RbMnCl4 (P4/mmm) by r²SCAN+U => site magnetic moment (max.) 3.88 Bohr magnetons, volume magnetization μ0M 0.26 T, magnitude of the spin polarization at the Fermi level 100 %, E(lowest non-FM order) − E(FM) 7 meV per magnetic atom
Sr2Fe2O5 (Cmmm), transition: Néel by r²SCAN+U fit to orders, mean field => MFA antiferromagnetic transition temperature T_N by energy-mapping analysis 1180 K
RaZrS3 (Cmc21) by r²SCAN+rVV10 => computed bandgap 0.32 eV
Co2MnGe (Fm-3m), transition: Curie by PBE force theorem => Curie–Weiss temperature from the magnetic force theorem 960 K, magnon bandwidth W (force theorem) 637 meV, force-theorem spin wave stiffness coefficient 646 meV Å²; vs measured: Co2MnGe (Fm-3m): spin-wave stiffness = 380 meV Å² (film, 298 K, Brillouin light scattering)
CoMoN2 (P63/mmc) by r²SCAN => net magnetic moment μ 0.00 Bohr magnetons per atom
SrGeO2Se (Cm) by r²SCAN+rVV10 => formation energy from the elements -2.02 eV atom⁻¹
MnPO3F (P63mc), gap: HSE06, wavelength: 589, thickness: 500 by an independent-particle absorption spectrum (r²SCAN+rVV10, shifted to HSE06's gap) => computed optical absorption edge minus bandgap 0.05 eV, RI at 589 nm 1.63, Δn(589 nm) 0.002
RbCuMnF6 (C2/c) by r²SCAN+rVV10 => net magnetic moment μ 0.00 Bohr magnetons per atom
tetragonal CsAuBr3 perovskite (I4/mmm) by HSE => computed smallest direct gap 1.08 eV; vs measured: band gap = 1.6 eV
ScNi4Sn (F-43m) by GGA-PBE => volume 13.8 Å^3/atom; vs measured: volume = 13.67 Å³/atom (diffraction)
Li3Sb5O13 (P1) by r²SCAN => formation energy from the elements -1.71 eV atom⁻¹
B2 AgZn by r²SCAN => compression modulus 109 GPa
FeBr2·2H2O (C2/m) by r²SCAN+rVV10 => volume 13.6 Å^3/atom
RbHgS (C2/c) by r²SCAN+rVV10 => formation energy from the elements -0.73 eV atom⁻¹
Ac2AgHg (Fm-3m) by r²SCAN => computed bandgap 0.00 eV
BaPb4WO8 (F-43m) by r²SCAN => crystal density 7.34 g/cm³, formation energy ΔEcp relative to the most competing phases 73 meV per atom, cohesive energy 5.02 eV atom⁻¹
Eu2CoGa6 (Fm-3m) by GGA-PBE => volume 19.0 Å^3/atom
BiCrCl6 (R3) by r²SCAN+rVV10 => formation energy from the elements -1.39 eV atom⁻¹
KYS2 (R-3m) by r²SCAN => crystal density 3.08 g/cm³, formation energy ΔEcp relative to the most competing phases -210 meV per atom, cohesive energy 4.91 eV atom⁻¹
Sr2SiSe4 (Pnma) by HSEsol => computed smallest direct gap 3.37 eV, crystal density 3.96 g/cm³, formation energy ΔEcp relative to the most competing phases 25 meV per atom
Ga2SnBr8 (C2/m) by HSE => computed smallest direct gap 3.77 eV
MoSBr (F-43m), temperature: 300 by Boltzmann equation in PBEsol => isotropic average of κph at T = 300 K from the Peierls-Boltzmann equation at the PBEsol level 6.60 W/m-K
LiEuAs (P63/mmc) by r²SCAN+rVV10 => volume 21.8 Å^3/atom
BaSi2O5 (Pnma) by r²SCAN => computed smallest direct gap 5.67 eV
SrZn2P2 (P-3m1) by r²SCAN => formation energy from the elements -0.84 eV atom⁻¹
Sr2NiRuO6 (Fm-3m) by r²SCAN => net magnetic moment μ 0.40 Bohr magnetons per atom
TlBO2 (P-6m2) by r²SCAN => crystal density 6.46 g/cm³, formation energy ΔEcp relative to the most competing phases 31 meV per atom, cohesive energy 5.43 eV atom⁻¹
DyScGe (I4/mmm) by r²SCAN (remark: 4f moments left out) => net magnetic moment μ 0.29 Bohr magnetons per atom
Li5Ir2P (P4/mmm), without spin polarization by r²SCAN => crystal density 7.04 g/cm³, cohesive energy 3.47 eV atom⁻¹, DOS(EF) 0.50 per eV per atom
Na2CrO4 (Fd-3m) by r²SCAN => crystal density 3.13 g/cm³, formation energy ΔEcp relative to the most competing phases 29 meV per atom, cohesive energy 4.46 eV atom⁻¹; vs measured: Na2CrO4 (Cmcm): cohesive energy = 2950.1 kJ/mol (298 K); Na2CrO4 (orthorhombic, Cmcm): density = 2.72 g/cm³ (298 K)
Tl4SnTe2Se (I4/mcm) by GGA-PBE => crystal density 8.27 g/cm³, formation energy ΔEcp relative to the most competing phases 49 meV per atom, cohesive energy 2.62 eV atom⁻¹, DOS(EF) 0.012 per eV per atom
Mn2SeS (R-3m) by HSE => computed bandgap 2.58 eV